Calculated properties

Within r2SCAN+rVV10, Rb3AuTe2 (R-3c, #167) is found to have a shear modulus of 4.2 GPa, a Young's modulus of 11.5 GPa, a Poisson ratio of 0.37, a density of 4.36 g/cm³, a hydrostatic bulk modulus of 14.9 GPa and a universal anisotropy index of 0.71. CaYAuZn (F-43m, #216) was studied in r²SCAN, where its interband ε2 (3 eV) equals 10 and its interband ε2 (5 eV) equals 5.9. Within r²SCAN, Y3Si6N11 (P4bm, #100) is found to have an elastic constant (C11) of 273 GPa, an elastic constant (C12) of 140 GPa, an elastic constant (C13) of 55.8 GPa, an elastic constant (C33) of 327 GPa, an elastic constant (C44) of 91.4 GPa and an elastic constant (C66) of 143 GPa. Within r²SCAN, 9R Li (R-3m) is found to have a plasma frequency of 6.82 eV, a rms Fermi velocity of 8.94 ×10⁵ m/s, a resistivity times mean free path of 9.81 ×10⁻¹⁶ Ω m², a lowest plasma frequency of 6.69 eV, a highest plasma frequency of 7.07 eV and a resistivity times mean free path along best axis of 9.70 ×10⁻¹⁶ Ω m². When Li (Im-3m) is measured, the plasma energy is 6.4 eV (by fitting optical data). SrCu2 (I4_1/amd, #141) was studied in r²SCAN, where its interband ε2 (0.5 eV) equals 47, its interband ε2 (0.75 eV) equals 29, its interband ε2 (1 eV) equals 26, its interband ε2 (1.25 eV) equals 20, its interband ε2 (1.5 eV) equals 16 and its interband ε2 (2 eV) equals 15. Within r²SCAN, ScPd2Zn9 (R-3m, #166) is found to have a field gradient Vzz (Sc) of 0.98 ×10²¹ V/m², a field gradient's asymmetry (Sc) of 0.00, a quadrupole coupling size (Sc) of 5.23 MHz, a highest NQR line (Sc) of 1.12 MHz, a field gradient Vzz (Pd) of 1.49 ×10²¹ V/m² and a field gradient's asymmetry (Pd) of 0.00. Within r2SCAN+U, Sr2FeSnO6 (P4/mmm, #123) is found to have an absorption of a small sphere in water (400 to 700 nm) of 8.9 μm²/μm³ and an absorption of a small sphere in water (700 to 1350 nm) of 12 μm²/μm³. BaSrHgAs2 (Cmc21) was studied in r2SCAN + spin-orbit coupling, where its valence split off energy equals 0.25 eV, its valence spin splitting equals 6 meV, its valence spin splitting coefficient α equals 0.35 eV Å, its conduction spin splitting equals 0.00 meV and its conduction spin splitting coefficient α equals 0.26 eV Å.